AuCaSrSb in F4̄3m, [100] axis strained uniaxially by +1.5% by r2SCAN+rVV10 → average volume per atom 28.3 Å³ per atom
Rh7Ga in Fm-3m by GGA-PBEsol → ν (Hill average) 0.275, longitudinal wave velocity of the polycrystalline aggregate 6.206 km s⁻¹, polycrystalline transverse sound velocity 3.457 km s⁻¹, θ_D from the mean sound velocity 481.2 K
CaGeTe₂ in R3̄m by GGA-PBEsol → static dielectric constant 40.3
Zn₂CaPBr₃ in Pm by GGA-PBEsol → average volume per atom 26.5 Å³ per atom
TiBaP₂S₈ in P3̄, +4.5% biaxial strain parallel to (0001), zero out-of-plane strain by r²SCAN (remark: doubtful) → average electronic part of the relative permittivity 8.291, direction-averaged n(0) 2.879
Ge₂N₂O in Cmc2₁, [010] axis strained uniaxially by +3% by r2SCAN+D3(BJ)-ATM → average volume per atom 14.0 Å³ per atom; vs measured: unstrained Ge2N2O (Cmc21): volume 13.68 Å³/atom (diffraction)
VGaO₄ in Cmcm by DFT-LDA → reciprocal of the direction-averaged inverse hole effective mass 1.703 m₀
EuGe2-type BaSi₂ by DFT-LDA → average volume per atom 24.0 Å³ per atom; vs measured: volume 25.20 Å³/atom (diffraction)
Pt₄Ir in I4/m by WC → mean density of states in a window of roughly ±0.2 eV centred on E_F 1.558 states/eV per atom
ordered K₁.₅Na₀.₅CuAs in Pm by GGA-PBEsol → reciprocal of the direction-averaged inverse hole effective mass 1.425 m₀, isotropic shear modulus μ (Hill approximation) 11.15 GPa, isotropic Young's modulus in the Voigt–Reuss–Hill (VRH) scheme 28.89 GPa, Γ-point frequency of the computational cell's topmost phonon branch 287.4 cm^-1, E_mix (ref. Na₂CuAs and K₂CuAs, both Cmcm) 13.94 meV/atom, ν (Hill average) 0.295
Ga₂AuCuS₄ in I4̄ by r²SCAN → calculated minimum vertical band gap 0.811 eV
CaInAuAl in Cmc21 by PET-OMat-S (machine-learned potential) → isotropic shear modulus μ (Hill approximation) 29.67 GPa, isotropic Young's modulus in the Voigt–Reuss–Hill (VRH) scheme 76.06 GPa, ν (Hill average) 0.282, longitudinal wave velocity of the polycrystalline aggregate 3.719 km s⁻¹, polycrystalline transverse sound velocity 2.050 km s⁻¹, θ_D from the mean sound velocity 241.8 K
HfZnNa₂SeS₃ in Cm by GGA-PBEsol → static dielectric constant 7.7
RuV₂ in P3̄m1 by optB88-vdW → average volume per atom 13.5 Å³ per atom
ZnRa₂SeO₆ in Fm3̄m by r²SCAN → average volume per atom 13.4 Å³ per atom
ordered Mg₀.₅Zn₀.₂₅Cd₀.₂₅O in I4̄ by DFT-LDA → calculated electronic band gap 1.62 eV
AgKCsSb in Ama2 by GGA-PBEsol → polycrystalline transverse sound velocity 1.198 km s⁻¹, θ_D from the mean sound velocity 120.0 K
In₂NAs in R3m, lattice parameters set to In₂NP values by GGA-PBEsol (remark: doubtful) → bulk resistivity at room temperature 95.1 uOhm cm
Zn2GaAl3O8 in R-3m, +2.4% biaxial strain in the (0001) plane, other dimensions held by B3PW91 → calculated minimum vertical band gap 5.365 eV
MoTa₄ in R3̄m, [112̄0] axis strained uniaxially by +0.75% by SevenNet-l3i5 (machine-learned potential) → frequency of the lowest Γ-point optical mode (negative values denote imaginary frequencies) 93.63 cm^-1
thortveitite (Sc2Si2O7) in C2/m, +2.4% biaxial strain in the (001) plane, other dimensions held by r²SCAN → calculated electronic band gap 4.67 eV
ZnPdV₄ in P4/mmm by HSE → average volume per atom 13.6 Å³ per atom
AgLuCs₂Br₆ in Fm3̄m by TPSS (remark: doubtful: it includes the strain energy of another functional's geometry) → heat of formation -1.67 eV per atom
NbNi2In in Fm-3m by GGA-PBEsol → frequency of the lowest Γ-point optical mode (negative values denote imaginary frequencies) 129.2 cm^-1
GaNiTi in I4mm by DFT-LDA → heat of formation -0.49 eV per atom
HfTiGe in P4/nmm by DFT-LDA → calculated electronic band gap 0.00 eV
PdK₂Cl₃Br in Amm2 by vdW-DF3-opt2 → heat of formation -1.50 eV per atom
BaKSeI in P4/mmm by GGA-PBEsol → calculated minimum vertical band gap 2.183 eV
ordered Ti₀.₅Zr₀.₅TaN₂ in Pmm2 by GGA-PBEsol → average volume per atom 10.5 Å³ per atom
SnZrS₂Se₂ in Pm, at 6 gigapascals by rVV10 → mean density of states in a window of roughly ±0.2 eV centred on E_F 0.200 states/eV per atom
SnOs₂Ti in Fm3̄m, lattice parameters set to TiOs₂Ge values by GGA-PBEsol → frequency of the lowest Γ-point optical mode (negative values denote imaginary frequencies) 210.4 cm^-1
RhFe₂Ta in I4/mmm by DFT-LDA → net spin moment 0.94 μB/atom